We ran PBEsol on KSrHfBiO6 (P4/nmm) and found that its atomic volume is 14.2 Å^3/atom.

When Ga$_3$InP$_4$ (#160) (-1.2% uniaxial strain along [1-100]) is calculated with PBE, the atomic volume is 22.1 Å^3/atom.

When CuAu I (-0.5% biaxial strain in the (001) plane) is calculated with PET-OMat-S (machine-learned potential), the atomic volume is 14.9 Å^3/atom. As measured, unstrained CuAu (P4/mmm) has a volume of 14.39 Å³/atom (diffraction).

We ran MACE-MPA-0 (machine-learned potential) on Fe3Co2Ni (P2/m) and found that its atomic volume is 11.7 Å^3/atom.